First-principles data

Formula  Space group  System  Method  Remark  Result  measured
monoclinic Zn2CdMgO4  Pm  Ga_Zn (site 2 of 2), site fraction 1/8  DFT-PBE  -  lattice parameter along the a axis 5.446 Å; b-axis lattice constant 3.354 Å; lattice constant c 5.894 Å; average distance from the impurity site to the 4 nearest atoms 1.899 Å; relative change in mean atomic volume 0.355 %  -
Ba2FeNbO6  P4/mmm  Cl substituting for O (next to 1 Fe and 1 Nb), 4.17% Cl  DFT-r2SCAN  not the ground state  lattice parameter along the a axis 4.019 Å; lattice constant c 8.720 Å; average distance from the impurity site to the 2 nearest atoms 2.438 Å; relative change in mean atomic volume 4.788 %  -
triclinic AlGa5P3As3  P1  -  DFT-PBEsol  -  lattice parameter along the a axis 3.923 Å; b-axis lattice constant 7.852 Å; lattice constant c 8.781 Å  -
Ru (ruthenium)  -  -  DFT-PBEsol  -  lattice parameter along the a axis 2.690 Å; lattice constant c 4.251 Å  a = 2.704, c = 4.279 Å (293 K, graphical extrapolation from 303 K, X-ray diffraction)
HfSnO4  P21/m  -  DFT-PBE  -  lattice parameter along the a axis 6.059 Å; b-axis lattice constant 3.481 Å; lattice constant c 7.307 Å; D_calc 8.345 g/cm³; mean NN distance 2.052 Å; lattice parameter β (conventional cell) 111.1 °  -
RuNiAl4  R-3m  -  DFT-PBEsol  -  lattice parameter along the a axis 4.028 Å; lattice constant c 20.13 Å  -
HfWO4  Cmmm  -  DFT-PBEsol  -  lattice parameter along the a axis 6.772 Å; b-axis lattice constant 6.943 Å; lattice constant c 3.024 Å; D_calc 9.957 g/cm³; mean NN distance 2.025 Å; minimum nearest-neighbour distance 1.997 Å  -
TaNi3  Pmmn  -  DFT-PBE  -  lattice parameter along the a axis 4.251 Å; b-axis lattice constant 5.114 Å; lattice constant c 4.554 Å  a = 4.24, b = 5.1, c = 4.52 Å (diffraction, on the paper's own axes)
orthorhombic ordered Ge0.25Si0.75O2  Cmmm  Ga_Si (site 1 of 2), site fraction 1/6  DFT-PBEsol  -  lattice parameter along the a axis 6.084 Å; b-axis lattice constant 6.062 Å; lattice constant c 5.541 Å; average distance from the impurity site to the 6 nearest atoms 1.928 Å; relative change in mean atomic volume 3.452 %  -
trigonal W2S2SeTe  P3m1  -  r2SCAN+D3(BJ)  -  lattice parameter along the a axis 3.287 Å; lattice constant c 13.02 Å  -
trigonal ordered InSe0.5S0.5  P3m1  -  PBE+D3(BJ)  -  lattice parameter along the a axis 3.958 Å; lattice constant c 16.36 Å; D_calc 5.100 g/cm³; mean NN distance 2.598 Å; mean interlayer distance 8.178 Å  -
PbIBr (lead bromide iodide)  -  nanosheet  DFT (LDA)  -  lattice parameter along the a axis 4.360 Å; mean NN distance 3.050 Å; vertical height h between the lowest and highest atoms 3.866 Å; avg. distance from I to its 3 NNs 3.176 Å; avg. distance from Br to its 3 NNs 2.993 Å  -
LuGa3  Pm-3m  -  DFT-PBE  -  lattice parameter along the a axis 4.221 Å; D_calc 8.483 g/cm³; mean NN distance 2.985 Å; minimum nearest-neighbour distance 2.985 Å  a = 4.19 Å (Cu3Au type)
chalcopyrite silver indium telluride  -  -  DFT (LDA)  -  lattice parameter along the a axis 6.362 Å; lattice constant c 12.66 Å; D_calc 6.197 g/cm³; mean NN distance 2.732 Å; avg. distance from In to its 4 NNs 2.788 Å  a = 6.467, c = 12.633 Å (diffraction), density 6.12 g/cm³ (chalcopyrite, X-ray)
hexagonal MoTiS4  P-6m2  -  PBE+D3(BJ)  -  lattice parameter along the a axis 3.217 Å; lattice constant c 11.87 Å  -
CuZnS2  P3m1  -  DFT-PBE  -  lattice parameter along the a axis 3.763 Å; lattice constant c 12.35 Å; D_calc 4.234 g/cm³; mean NN distance 2.301 Å; minimum nearest-neighbour distance 2.274 Å  -
monoclinic NiP2O6 (nickel metaphosphate)  C2/c  -  DFT-r2SCAN  -  lattice parameter along the a axis 11.59 Å; b-axis lattice constant 8.204 Å; lattice constant c 9.840 Å  -
HfGeO4  I41/a  Sc substituting for Hf, 1 in 4  DFT-PBE  -  lattice parameter along the a axis 4.901 Å; lattice constant c 10.67 Å; average distance from the impurity site to the 8 nearest atoms 2.241 Å; relative change in mean atomic volume 0.337 %  -
CuPt-ordered GaAlAs2  R3m  Ge substituting for Ga, 1 in 7  DFT-PBEsol  -  lattice parameter along the a axis 4.024 Å; lattice constant c 19.71 Å; average distance from the impurity site to the 4 nearest atoms 2.510 Å; relative change in mean atomic volume 0.890 %  -
β-Ge3N4  P63/m  C substituting for N (site 1 of 2), 12.5% C  DFT-PBEsol  -  lattice parameter along the a axis 8.163 Å; lattice constant c 3.130 Å; average distance from the impurity site to the 3 nearest atoms 1.894 Å; relative change in mean atomic volume 2.087 %  -
monoclinic Ge2Sb2Te5 (GST)  Cm  -  DFT-PBEsol  -  lattice parameter along the a axis 13.32 Å; b-axis lattice constant 5.996 Å; lattice constant c 9.414 Å; D_calc 6.380 g/cm³; mean NN distance 2.845 Å; lattice parameter β (conventional cell) 134.7 °  Ge2Sb2Te5 (phase not stated): density 6.15 g/cm³ (approximate)
Janus SnSSe  P3m1  -  PBE+D3(BJ)  -  lattice parameter along the a axis 3.754 Å; lattice constant c 5.905 Å  -
purple plague (AuAl2)  Fm-3m  Zn substituting for Au, 1 in 16  DFT-r2SCAN  -  lattice parameter along the a axis 6.004 Å; average distance from the impurity site to the 8 nearest atoms 2.573 Å; relative change in mean atomic volume -0.285 %  -
tetragonal ordered Sn0.5Si0.5O2  I41md  -  DFT-r2SCAN  -  lattice parameter along the a axis 6.371 Å; lattice constant c 5.900 Å; D_calc 5.847 g/cm³; mean NN distance 1.808 Å; avg. distance from Sn to its 6 NNs 2.030 Å  -
tetragonal ordered GaP0.4As0.6  I-4m2  -  DFT-PBE  -  lattice parameter along the a axis 3.995 Å; lattice constant c 28.23 Å  -
ZnTe  F-43m  -  DFT-PBEsol  -  lattice parameter along the a axis 6.066 Å  a = 6.104 Å (300 K)
cubic ordered Na0.25Li0.75H  Pm-3m  -  DFT-PBE  -  lattice parameter along the a axis 4.284 Å  -
tetragonal WGeSi  P4/mmm  Zn_Si, 12.5% Zn substitution  DFT-PBEsol  -  lattice parameter along the a axis 3.251 Å; lattice constant c 8.067 Å; average distance from the impurity site to the 10 nearest atoms 2.665 Å; relative change in mean atomic volume 0.469 %  -
monoclinic Al2GeSiO7  Cm  -  DFT-PBE  -  lattice parameter along the a axis 6.431 Å; b-axis lattice constant 7.890 Å; lattice constant c 4.969 Å; D_calc 3.734 g/cm³; mean NN distance 1.714 Å; avg. distance from Ge to its 4 NNs 1.809 Å  -
rhombohedral Sn3S2Se4  R3  -  r2SCAN+D3(BJ)  -  lattice parameter along the a axis 6.529 Å; lattice constant c 18.43 Å; D_calc 5.389 g/cm³; mean NN distance 2.639 Å; mean interlayer distance 6.144 Å  -
monoclinic ordered WSe0.25Te1.75  Pm  Fe_W (site 1 of 4), site fraction 1/8  rev-vdW-DF2  -  lattice parameter along the a axis 6.068 Å; b-axis lattice constant 3.526 Å; lattice constant c 13.94 Å; average distance from the impurity site to the 6 nearest atoms 2.612 Å; relative change in mean atomic volume -0.065 %  -
monoclinic AlGaO3  Cm  N_O (next to 3 Ga), 16.7% N substitution  DFT-PBE  -  lattice parameter along the a axis 12.30 Å; b-axis lattice constant 3.036 Å; lattice constant c 5.801 Å; average distance from the impurity site to the 3 nearest atoms 1.921 Å; relative change in mean atomic volume 2.477 %  -